Calculated properties

| crystal | symmetry | system | functional | remark | result | measured |
|---|---|---|---|---|---|---|
| wurtzite BN | - | biaxially strained by -1.5% in the (0001) plane | GGA-PBEsol | - | volume 5.7 Å³ per atom | unstrained BN (F-43m): volume = 5.91 Å³/atom (diffraction) |
| Cs3NbAl2C3 | P-62m | - | GGA-PBE | without LO-TO splitting | highest zone-center phonon 658 cm⁻¹ | - |